Calculated properties

Crystal & Symmetry & System & Theory & Remark & Result & experiment \\
\hline
ZnCd2Hg3S3Te3 & Cm & -1% biaxial strain in the (001) plane & PBE0 & - & calculated energy band gap 0.8 eV & - \\
RbKMnF4 & I4mm & -1.5% biaxial strain in the (100) plane & GGA-PBE & - & hole effective mass (harmonic mean over directions) 1.252 mₑ; maximum site-projected spin moment 4.460 μ_B; strain-induced change in total energy 2.425 meV/atom; avg. in-plane stress (+ = tension) -1.311 GPa & - \\
MgZnO2 & R3m & - & MACE-MPA-0 (machine-learned potential) & - & E_rel (reference: P3m1 ordering, 17% unlike pairs) -8.149 meV/atom & - \\
TiAl3-type NbGa3 & - & - & GGA-PBEsol & - & electronic DOS in a window of about ±0.2 eV centered on the Fermi energy 0.157 states/eV per atom; mean carrier speed at the Fermi energy 3.515 10⁵ m/s & - \\
AuIn & Pm-3m & - & GGA-PBEsol & - & theoretical density 12.91 g/cm3; mean nearest-neighbour distance 2.964 angstrom; a 3.423 angstrom; minimum nearest-neighbour distance for Au 2.964 angstrom & - \\
K2NiF4-type barium orthostannate & - & -1.5% biaxial strain in the (110) plane & GGA-PBEsol & - & volume per atom 16 Å³/atom & unstrained Ba2SnO4 (I4/mmm): volume 16.17 Å³/atom (diffraction) \\
nickel monosilicide (NiSi) & F-43m & at 12 GPa & GGA-PBEsol & without LO-TO splitting & top zone-centre optical mode 436 cm⁻¹ & NiSi (Pnma): highest zone-centre phonon 398 cm⁻¹ (film, Raman scattering at room temperature) \\
C1b NiMnSb & - & - & r²SCAN & - & electronic DOS in a window of about ±0.2 eV centered on the Fermi energy 0.285 states/eV per atom; mean carrier speed at the Fermi energy 7.776 10⁵ m/s; spin polarization near the Fermi level 56.17 %; maximum site-projected spin moment 3.948 μ_B & ordered moment 3.85 μB (half-Heusler, for Mn, spin moment only, XMCD sum rules) \\
tetragonal cesium superoxide & - & -2.4% biaxial strain in the (001) plane & PET-OMAD-S (machine-learned potential) & without LO-TO splitting & top zone-centre optical mode 1185 cm⁻¹ & unstrained CsO2 (I4/mmm): highest zone-centre phonon 1134 cm⁻¹ (powder, 295 K, Raman) \\
NbCr3C4 & Pmmm & - & GGA-PBEsol & - & magnetic moment 0.5 μB per atom & - \\
CaV2O6 & Fm-3m & - & GGA-PBE & - & K_0 187 GPa & CaV2O6 (C2/m): bulk modulus 49.1 GPa (powder, high-pressure synchrotron X-ray diffraction) \\
Mg6SeTe5 & Cmmm & +2.4% biaxial strain in the (001) plane & GGA-PBEsol & without LO-TO splitting & top zone-centre optical mode 218 cm⁻¹ & - \\
PtSSe & C2/m & -2.4% biaxial strain in the (001) plane & LDA & - & calculated energy band gap 0.0 eV & - \\
BiSbS3 & P2_1/m & - & PBE+D3(BJ) & - & calculated direct gap E_g,dir 0.486 eV & - \\
1T-HfS2 & P-3m1 & - & LDA & - & calculated energy band gap 0.7 eV & band gap 2.0 eV (indirect) \\
NaLaFeTaO6 & F-43m & - & CHGNet 0.3.0 (machine-learned potential) & - & volume per atom 13 Å³/atom & - \\
NiCu8Sb3 & I-4m2 & - & GGA-PBEsol & - & volume per atom 14 Å³/atom & - \\
rock-salt ScN & Fm-3m & - & GGA-PBEsol & - & formation energy per atom -2.1 eV atom⁻¹ & formation enthalpy -284.5 kJ/mol (single crystal, 298 K) \\
YSc6InN8 & Pmm2 & +1.5% biaxial strain in the (001) plane & GGA-PBE & doubtful: the gap is so narrow that the bands may be inverted & electron effective mass m* 0.29 mₑ & - \\
SnSi4C5 & P3m1 & - & GFN1-xTB (tight binding) & without LO-TO splitting & top zone-centre optical mode 876 cm⁻¹ & - \\
kyanite (Al2SiO5) & - & - & mBJ & - & hole effective mass (harmonic mean over directions) 2.781 mₑ & - \\
GaAl2As3 & Cm & Cm order with 39% unlike pairs & MACE-MPA-0 (machine-learned potential) & - & volume per atom 23 Å³/atom & - \\
ordered Sc0.75Ga0.25N & R-3m & - & HSEsol & - & calculated energy band gap 1.5 eV & - \\
AgMg & R-3m & - & LAK & - & formation energy per atom 0.0 eV atom⁻¹ & AgMg (Pm-3m): formation enthalpy -9.2 kcal/mol (298 K) \\
Cs2Ge2Br3I3 & Cm & -1.2% biaxial strain in the (001) plane & GGA-PBEsol & - & maximum first-shell bond length around iodine 2.852 angstrom; strain perpendicular to the (001) plane 0.368 % & - \\
Ca3SnBr8 & P3m1 & - & LDA & - & formation energy per atom -2.1 eV atom⁻¹ & - \\
Pb2TiNbO6 & P4/mmm & +1.5% shear strain between [100] and [001] & PET-OMat-S (machine-learned potential) & - & strain-induced change in total energy 0.613 meV/atom; shearing stress 0.978 GPa & - \\
Hf8Al4CN3 & P-3m1 & - & SevenNet-l3i5 (machine-learned potential) & - & formation energy per atom -1.0 eV atom⁻¹ & - \\
Na2Li2OI2 & I4/mmm & - & GGA-PBEsol & - & formation energy per atom -1.4 eV atom⁻¹ & - \\
ordered CdS0.5Te0.5 & R3m & - & GGA-PBE & - & volume per atom 31 Å³/atom & - \\
titanium nitride (TiN) & - & on the lattice of InN & GGA-PBEsol & without LO-TO splitting & top zone-centre optical mode 188 cm⁻¹ & - \\
InAl2Sb2As & Imm2 & - & GGA-PBEsol & - & K_0 54 GPa & - \\